[PBEsol] Sn2SiGe3 in Imm2, (001)-plane biaxial strain: -0.5%: unit-cell edge length a = 4.150 angstrom, length of lattice vector b = 4.170 angstrom, lattice constant c = 17.94 angstrom, density ρ = 5.171 g/cc, mean nearest-neighbour distance = 2.515 angstrom, shortest center-to-vertex distance in the Ge coordination polyhedron = 2.455 angstrom
[PBE+D3(BJ)] WReSe4 in P-6m2, at 1 GPa: unit-cell edge length a = 3.252 angstrom, lattice constant c = 12.58 angstrom, density ρ = 9.886 g/cc, mean nearest-neighbour distance = 2.528 angstrom, shortest center-to-vertex distance in the Re coordination polyhedron = 2.524 angstrom, first-shell Re bond distance (max.) = 2.524 angstrom
[PBE+D3(BJ)] ZrPtS4 in C2/m, (100)-plane biaxial strain: +1.5%: unit-cell edge length a = 12.49 angstrom, length of lattice vector b = 3.643 angstrom, lattice constant c = 5.939 angstrom, density ρ = 5.615 g/cc, mean nearest-neighbour distance = 2.454 angstrom, shortest center-to-vertex distance in the S coordination polyhedron = 2.432 angstrom
[PBEsol] cubic LaAlO3, uniaxially strained by -4.5% along [111]: unit-cell edge length a = 3.750 angstrom, density ρ = 6.749 g/cc, mean nearest-neighbour distance = 2.021 angstrom, shortest center-to-vertex distance in the Al coordination polyhedron = 1.875 angstrom, first-shell Al bond distance (max.) = 1.875 angstrom, average Poisson strain = 0.988 %; vs observed: unstrained LaAlO3 (cubic, Pm-3m): a = 3.792 Å (cubic cell); unstrained LaAlO3 (pseudocubic perovskite, R-3c): density = 6.51 g/cm³ (single crystal, 298 K)
[PBE] HfPtSi2 in Pmn21, (100)-plane biaxial strain: -1.5%: unit-cell edge length a = 4.177 angstrom, length of lattice vector b = 5.683 angstrom, lattice constant c = 5.213 angstrom, density ρ = 11.53 g/cc, mean nearest-neighbour distance = 2.594 angstrom, shortest center-to-vertex distance in the Si coordination polyhedron = 2.550 angstrom
[PBE] MgCdZnTe3 in P3m1, (0001)-plane biaxial strain: +1%: unit-cell edge length a = 4.589 angstrom, lattice constant c = 11.12 angstrom, density ρ = 4.789 g/cc, mean nearest-neighbour distance = 2.767 angstrom, shortest center-to-vertex distance in the Mg coordination polyhedron = 2.810 angstrom, first-shell Mg bond distance (max.) = 2.814 angstrom
[PBEsol] LiLaZnAs2 in Pmmm, at 5 GPa: unit-cell edge length a = 4.002 angstrom, length of lattice vector b = 3.897 angstrom, lattice constant c = 5.914 angstrom, density ρ = 6.500 g/cc, mean nearest-neighbour distance = 2.656 angstrom, mean distance d_avg of the 8 nearest atoms from the Zn site = 2.665 angstrom
[rev-vdW-DF2] β-SnSe, (010)-plane biaxial strain: -0.8%: unit-cell edge length a = 4.230 angstrom, length of lattice vector b = 11.78 angstrom, lattice constant c = 4.239 angstrom, density ρ = 6.216 g/cc, mean nearest-neighbour distance = 2.748 angstrom, shortest center-to-vertex distance in the Sn coordination polyhedron = 2.748 angstrom; vs observed: unstrained SnSe (orthorhombic, Pnma): density = 6.18 g/cm³
[PBE+U] Cs2Fe2O3 in I213: unit-cell edge length a = 8.884 angstrom
[r²SCAN] W3Ge2Si4 in Cm, (100)-plane biaxial strain: +0.75%: unit-cell edge length a = 12.12 angstrom, length of lattice vector b = 4.633 angstrom, lattice constant c = 4.615 angstrom, density ρ = 10.55 g/cc, mean nearest-neighbour distance = 2.608 angstrom, shortest center-to-vertex distance in the W coordination polyhedron = 2.569 angstrom
[PBE] WReO6 in P4/mmm, (001)-plane biaxial strain: -0.75%: unit-cell edge length a = 5.333 angstrom, lattice constant c = 3.803 angstrom, density ρ = 7.154 g/cc, mean nearest-neighbour distance = 1.879 angstrom, shortest center-to-vertex distance in the W coordination polyhedron = 1.901 angstrom, first-shell W bond distance (max.) = 1.906 angstrom
[PBEsol] CsRbSnI6 in F-43m, +1.5% uniaxial strain along [111]: unit-cell edge length a = 11.54 angstrom, density ρ = 4.742 g/cc, mean nearest-neighbour distance = 3.134 angstrom, shortest center-to-vertex distance in the I coordination polyhedron = 2.871 angstrom, first-shell I bond distance (max.) = 2.871 angstrom, average Poisson strain = -0.311 %
[PBE] In3GaP4 in Cm, (100)-plane biaxial strain: +0.5%: unit-cell edge length a = 15.31 angstrom, length of lattice vector b = 4.143 angstrom, lattice constant c = 7.185 angstrom, density ρ = 4.435 g/cc, mean nearest-neighbour distance = 2.491 angstrom, shortest center-to-vertex distance in the In coordination polyhedron = 2.540 angstrom
[PBE] Ca3TiCAs2 in P-6m2, at 1 GPa (remark: not the ground state): unit-cell edge length a = 3.782 angstrom, lattice constant c = 12.90 angstrom, density ρ = 3.429 g/cc, mean nearest-neighbour distance = 2.614 angstrom, shortest center-to-vertex distance in the Ca coordination polyhedron = 2.648 angstrom, first-shell Ca bond distance (max.) = 2.949 angstrom
[PBEsol] Pb5S2Se3 in C2/m: unit-cell edge length a = 14.10 angstrom, length of lattice vector b = 4.254 angstrom, lattice constant c = 10.41 angstrom, density ρ = 8.167 g/cc, mean nearest-neighbour distance = 2.980 angstrom, angle between the a and c axes of the conventional cell = 119.5 °
[PBEsol] InGaP2 in P3m1, (0001)-plane biaxial strain: -2.4%: unit-cell edge length a = 3.890 angstrom, lattice constant c = 6.671 angstrom, density ρ = 4.682 g/cc, mean nearest-neighbour distance = 2.383 angstrom, shortest center-to-vertex distance in the P coordination polyhedron = 2.346 angstrom, first-shell P bond distance (max.) = 2.534 angstrom
[PBEsol] ZrTiSe2Te2, free-standing 2D crystal: unit-cell edge length a = 3.677 angstrom, length of lattice vector b = 6.425 angstrom, mean nearest-neighbour distance = 2.638 angstrom, thickness d from the bottommost to the topmost atom = 3.395 angstrom
[PBEsol] SiGe in Cm: unit-cell edge length a = 14.56 angstrom, length of lattice vector b = 3.906 angstrom, lattice constant c = 6.755 angstrom, density ρ = 3.932 g/cc, mean nearest-neighbour distance = 2.378 angstrom, angle between the a and c axes of the conventional cell = 117.6 °
[r²SCAN] B2 YRh in Pm-3m: unit-cell edge length a = 3.415 angstrom, density ρ = 7.995 g/cc, mean nearest-neighbour distance = 2.958 angstrom; vs observed: a = 3.407 Å (experimental lattice constant quoted from Seipler et al.)
[LDA] Cs3P in Fm-3m, at a pressure of 2 GPa: unit-cell edge length a = 8.143 angstrom, density ρ = 5.286 g/cc, mean nearest-neighbour distance = 3.526 angstrom, mean distance d_avg of the 8 nearest atoms from the P site = 3.526 angstrom
[PBE] SnAl2SiO6 in P-6m2, at 3 GPa: unit-cell edge length a = 3.298 angstrom, lattice constant c = 11.90 angstrom, density ρ = 4.396 g/cc, mean nearest-neighbour distance = 1.921 angstrom, mean distance d_avg of the 3 nearest atoms from the Sn site = 1.904 angstrom
[PBE] TaWMo2Ge4Si4 in Imm2, at a pressure of 10 GPa: unit-cell edge length a = 4.584 angstrom, length of lattice vector b = 9.168 angstrom, lattice constant c = 8.031 angstrom, density ρ = 9.442 g/cc, mean nearest-neighbour distance = 2.629 angstrom, shortest center-to-vertex distance in the Ge coordination polyhedron = 2.630 angstrom
[LDA] Ta2WN3 in R32: unit-cell edge length a = 4.996 angstrom, lattice constant c = 8.520 angstrom, density ρ = 15.90 g/cc, mean nearest-neighbour distance = 2.188 angstrom
[PBE] NbW2 in I4/mmm, +0.8% biaxial strain in the (001) plane: unit-cell edge length a = 3.241 angstrom, lattice constant c = 9.630 angstrom, density ρ = 15.12 g/cc, mean nearest-neighbour distance = 2.780 angstrom, shortest center-to-vertex distance in the W coordination polyhedron = 2.762 angstrom, first-shell W bond distance (max.) = 2.816 angstrom